Simulation summary

Q: What does DFT (PBEsol) give for Mg5CdGa2 (Amm2)?
A: The cell volume per atom is 20.2 Å3/atom.

Task: estimate the DFT (PBEsol) result for MgCd2Se3 (magnesium cadmium selenide) (P-3m1).
Answer: cell volume per atom 21.7 Å3/atom

Q: What does DFT (PBEsol) give for Cu4Ni2SiGeO10 (Cm) (remark: doubtful)?
A: The cell volume per atom is 11.4 Å3/atom.

Task: estimate the CAM-B3LYP result for Ca2SiTe2Se2 (Cmmm).
Answer: cell volume per atom 31.8 Å3/atom

Q: What does hybrid DFT (HSE06) give for Ca4Ag2BiSbS8 (C2/m)?
A: The cell volume per atom is 22.7 Å3/atom.

Q: What does DFT (PBEsol) give for the Pd-Cd compound Pd3Cd (Pm-3m)?
A: The cell volume per atom is 15.5 Å3/atom.

Q: What does DFT (r2SCAN) give for the Pd-Ni-Sn compound PdNiSn4 (P2_1/c)?
A: The cell volume per atom is 21.2 Å3/atom.

Task: estimate the hybrid DFT (HSE06) result for YMoO3 (Pnma) (remark: not the ground state).
Answer: cell volume per atom 12.2 Å3/atom

Task: estimate the DFT (PBEsol) result for Ti3MoC4 (titanium molybdenum carbide) (C2/m).
Answer: cell volume per atom 9.9 Å3/atom

Q: What does DFT (r2SCAN) give for Sc8C2O (C2/m)?
A: The cell volume per atom is 18.1 Å3/atom.

Task: estimate the rVV10 result for 1T-WSe2 (P-3m1).
Answer: cell volume per atom 21.6 Å3/atom
In the lab, WSe2 (P63/mmc) shows a volume of 20.15 Å³/atom (diffraction).

Q: What does DFT (PBEsol) give for RbCdInCl6 (rubidium cadmium indium chloride) (P312)?
A: The cell volume per atom is 31.0 Å3/atom.

Task: estimate the DFT (r2SCAN) result for the Ta-V-Mo compound Ta8V3Mo (I4mm).
Answer: cell volume per atom 16.7 Å3/atom

Q: What does DFT (PBEsol) give for AgIn2SbTe2 (Cmc2_1)?
A: The cell volume per atom is 33.9 Å3/atom.

Q: What does DFT (r2SCAN) give for CsLiCuAgBr4 (C2) (remark: doubtful: two programs disagree under PBEsol)?
A: The cell volume per atom is 32.5 Å3/atom.

Task: estimate the DFT (r2SCAN) result for Cu2SeTe (I-42d).
Answer: cell volume per atom 22.4 Å3/atom